r²SCAN+U gives the lanthanum tungsten oxide La2W2O9 (P2_1/c) a volume of 13.3 Å³/atom. Experimentally, La2W2O9 (P-1) has a volume of 13.37 Å³/atom (293 K, diffraction).
r²SCAN gives intermetallic Ca3RhGa3 (C2/m) a volume of 23.4 Å³/atom.